Calculated properties

formula; symmetry; method; remark; result; expt.
Pd2Te; #194; PBEsol; -; "density of states within about 0.2 eV of the Fermi energy 0.569 states/eV per atom; Drude plasma energy ħω_p averaged over directions 6.083 eV; in-plane Drude plasma frequency 6.002 eV; unscreened plasma frequency along c 6.243 eV; ρ × λ (directional average) 9.754 10⁻¹⁶ Ω m²; ρ0λ within the basal plane 10.21 10⁻¹⁶ Ω m²"; -
KN3; #166; PBEsol; without LO-TO splitting; maximum zone-center phonon frequency (no LO-TO splitting) 2171 cm^-1; KN3 (I4/mcm): highest zone-centre phonon 2030 cm⁻¹ (powder, IR spectroscopy)